ScZr3N (scandium zirconium nitride) in Pm-3m, No. 221 | r²SCAN (remark: without LO-TO splitting) | ω_max(Γ) 469 cm-1
Al3B2P3Sb2 in R3m, No. 160, using the Al3B2P3As2 cell parameters | PBEsol | theoretical E_gap 0.00 eV
Sn2Se3 (tin selenide) in P-3m1, No. 164 | mBEEF (remark: doubtful: it includes the strain energy of another functional's geometry) | formation energy per atom -0.26 eV atom⁻¹
Sr3Sc2O6 (strontium scandium oxide) in I4/mmm, No. 139, +2.4% equibiaxial strain in (001) | r²SCAN | V/N 15.5 Å^3/atom
SrPb4Se4S in Immm, No. 71 | MACE-MPA-0 (machine-learned potential) | formation energy per atom -0.87 eV atom⁻¹
CaPS3 in R-3, No. 148 | LDA | elastic stiffness constant C33 32.30 GPa | elastic stiffness constant C44 11.07 GPa | Poisson's ratio νH in the Hill approximation 0.272
Rb2HCl in P4/mmm, No. 123 | r²SCAN | shear sound speed (polycrystalline) 1.799 km/s | θD^el 185.0 K
CsNaOsO4 in I-4, -1% biaxial strain in the (100) plane | PBEsol (remark: doubtful) | total (electronic + ionic) dielectric constant 4.8
RbI (rubidium iodide) in F-43m, No. 216 | HSE06 | theoretical E_gap 4.83 eV [experiment: RbI (NaCl structure, Fm-3m): band gap 6.15 eV]
AgAlSnS4 (silver aluminum tin sulfide) in I-4, No. 82 | PBEsol | theoretical min. direct gap 1.591 eV
ordered Mg0.5Zn0.5O in P4/mmm, No. 123, under an applied pressure of 15 GPa | DD-r2SCANH | theoretical min. direct gap 6.605 eV [experiment: Mg0.5Zn0.5O (alloy, P63mc): band gap 4.5 eV (film)]
Ba2GeO4 in I4/mmm, No. 139, +2% [001] uniaxial strain | rigid-ion Morse (force field) | min. optical phonon freq. at Γ (imag. as negative) 101.1 cm-1
Ti2CO in R3m, No. 160 | MACE-MPA-0 (machine-learned potential) | bulk modulus B 186 GPa
Be5Ti in P6/mmm | SevenNet-l3i5 (machine-learned potential) | bulk modulus B 107 GPa
Al4N3P in Pm | LDA | V/N 12.2 Å^3/atom
Ca3CoC4 (calcium cobalt carbide) in C2/m, No. 12 | HSE06 | formation energy per atom -0.01 eV atom⁻¹